First-principles data

We ran r2SCANh on Ba2CaMoO6 [Fm-3m] and found that its average volume per atom is 15 Å³ per atom. Experimentally, it has a volume of 14.71 Å³/atom (diffraction). When Ti<sub>2</sub>SrO<sub>4</sub> [Cmcm] is calculated with r2SCAN meta-GGA, the calculated direct gap E<sub>g</sub>^dir is 0.21 eV. When YCuTeSe [Pnma] is calculated with r2SCAN meta-GGA, the magnetic moment per atom is 0.0 μ_B/atom. We ran r2SCAN+U on CoCsO<sub>2</sub> [C2/c] and found that its magnetic moment per atom is 0.0 μ_B/atom.